{"formula": "Au2CaGeS2Se2", "sg": "No. 18", "xc": "PBEsol", "hole conductivity effective mass (directional harmonic mean) [m₀]": 0.475}
{"formula": "YLuTa2O8", "sg": "I-4", "xc": "r2SCAN", "hole conductivity effective mass (directional harmonic mean) [m₀]": 2.042}
{"formula": "CdKLiO2", "sg": "No. 12", "xc": "LMBJ", "remark": "doubtful", "hole conductivity effective mass (directional harmonic mean) [m₀]": 2.634}
{"formula": "C8H26Al2N4", "sg": "No. 2", "xc": "r2SCAN+D3(BJ)", "hole conductivity effective mass (directional harmonic mean) [m₀]": 2.933}
{"formula": "Li2SiZn", "sg": "No. 216", "xc": "mTASK", "hole conductivity effective mass (directional harmonic mean) [m₀]": 0.126}
{"formula": "3R-molybdenum diselenide", "case": "+2% strain along [0001], no Poisson relaxation", "xc": "vdW-DF-cx", "hole conductivity effective mass (directional harmonic mean) [m₀]": 1.069, "measured": "MoSe2 (P63/mmc): hole mass = 0.6 m_e (monolayer, 80 K, micro-ARPES)"}
{"formula": "C16H8Br2As2O2", "sg": "No. 14", "xc": "r2SCAN+D3(BJ)", "remark": "doubtful: the cells may differ in a second way, such as a distortion that only some of them made, so their differences needn't come from the stated change", "hole conductivity effective mass (directional harmonic mean) [m₀]": 0.547}
{"formula": "AsCl6Cs", "sg": "No. 216", "xc": "SCAN", "remark": "doubtful", "hole conductivity effective mass (directional harmonic mean) [m₀]": 2.370}
{"formula": "AlIn3N4", "sg": "No. 38", "xc": "N12", "hole conductivity effective mass (directional harmonic mean) [m₀]": 0.435}
{"formula": "C26H16O2", "sg": "No. 14", "case": "at 1.5 GPa", "xc": "r2SCAN+D4", "hole conductivity effective mass (directional harmonic mean) [m₀]": 1.545}
{"formula": "Ga3InP4", "sg": "No. 156", "xc": "GAM", "hole conductivity effective mass (directional harmonic mean) [m₀]": 0.352}
{"formula": "BaSrMgS2I2", "sg": "Cmcm", "xc": "PBEsol", "remark": "doubtful", "hole conductivity effective mass (directional harmonic mean) [m₀]": 0.787}
{"formula": "BGa3P4", "sg": "No. 121", "case": "at 6 GPa", "xc": "MVS", "hole conductivity effective mass (directional harmonic mean) [m₀]": 0.278}
{"formula": "Cs2I5Sc", "sg": "No. 123", "case": "uniaxially strained by -1.5% along [001]", "xc": "optB86b-vdW", "remark": "doubtful", "hole conductivity effective mass (directional harmonic mean) [m₀]": 0.961}
{"formula": "Se4TeZn5", "sg": "No. 160", "xc": "r2SCAN", "hole conductivity effective mass (directional harmonic mean) [m₀]": 0.313}
{"formula": "SnSi4C5", "sg": "R3m", "xc": "r2SCAN", "hole conductivity effective mass (directional harmonic mean) [m₀]": 0.601}
{"formula": "Br2CsNa", "sg": "No. 129", "case": "(001) plane strained biaxially by +1.5%, remaining dimensions unchanged", "xc": "PBEsol", "remark": "doubtful", "hole conductivity effective mass (directional harmonic mean) [m₀]": 1.325}
{"formula": "CFN", "sg": "No. 44", "case": "at 1 GPa", "xc": "LDA", "hole conductivity effective mass (directional harmonic mean) [m₀]": 2.639}
{"formula": "N4SrTi2Zn", "sg": "No. 99", "xc": "r2SCAN", "hole conductivity effective mass (directional harmonic mean) [m₀]": 0.433}
{"formula": "K5CuAs2", "sg": "R-3m", "xc": "r2SCAN", "remark": "doubtful", "hole conductivity effective mass (directional harmonic mean) [m₀]": 1.451}
{"formula": "GeO4Sc2", "sg": "No. 166", "case": "at 4.5 GPa", "xc": "PBEsol", "hole conductivity effective mass (directional harmonic mean) [m₀]": 2.135}
{"formula": "CTe2 (carbon ditelluride)", "sg": "No. 60", "case": "at 1 GPa", "xc": "r2SCAN+D3(BJ)", "remark": "doubtful", "hole conductivity effective mass (directional harmonic mean) [m₀]": 0.274}
{"formula": "Al5As3InP3", "sg": "No. 156", "xc": "r2SCAN", "hole conductivity effective mass (directional harmonic mean) [m₀]": 0.320, "modulus of rigidity (Hill average) [GPa]": 44.59, "Hill Young's modulus EH [GPa]": 112.7, "C11 [GPa]": 146.9, "C12 [GPa]": 49.27}
{"formula": "BaSrHf2O6", "sg": "Fm-3m", "xc": "r2SCAN", "remark": "doubtful", "hole conductivity effective mass (directional harmonic mean) [m₀]": 1.293}
{"formula": "SnZnSi2O6", "sg": "R3", "xc": "rev-vdW-DF2", "hole conductivity effective mass (directional harmonic mean) [m₀]": 0.991, "median photon energy hν for optical transitions [eV]": 7.745}
{"formula": "Na2Se (sodium selenide)", "sg": "No. 224", "case": "lattice fixed to that of Ag2Se", "xc": "r2SCAN", "hole conductivity effective mass (directional harmonic mean) [m₀]": 0.895, "C11 [GPa]": 28.24, "C12 [GPa]": 48.69, "C44 [GPa]": -9.15}
{"formula": "AlBaCuSeTe2", "sg": "No. 36", "xc": "r2SCAN", "hole conductivity effective mass (directional harmonic mean) [m₀]": 0.779}
{"formula": "N2Na2Si", "sg": "No. 12", "case": "lattice fixed to that of Na2CN2", "xc": "r2SCAN", "hole conductivity effective mass (directional harmonic mean) [m₀]": 1.486}
{"formula": "ZnGa2GeO6", "sg": "R3", "xc": "LDA", "hole conductivity effective mass (directional harmonic mean) [m₀]": 1.918}
{"formula": "CSe2", "sg": "Pnma", "xc": "rev-vdW-DF2", "hole conductivity effective mass (directional harmonic mean) [m₀]": 1.085}
{"formula": "PbSnTe2", "sg": "No. 2", "xc": "r2SCAN+rVV10", "hole conductivity effective mass (directional harmonic mean) [m₀]": 0.131, "measured": "Pb0.50Sn0.50Te (alloy): hole mass = 0.385 m_e (4.5e+20 carriers per cm³, 77 K, electric susceptibility mass, p-type, infrared reflectivity)"}
{"formula": "Ge7PbSeTe7", "sg": "No. 8", "case": "uniaxially strained by -3% along [100]", "xc": "PBEsol", "hole conductivity effective mass (directional harmonic mean) [m₀]": 0.139, "strain-induced change in total energy [meV atom⁻¹]": 0.663, "uniaxial stress (tension positive) [GPa]": -0.321}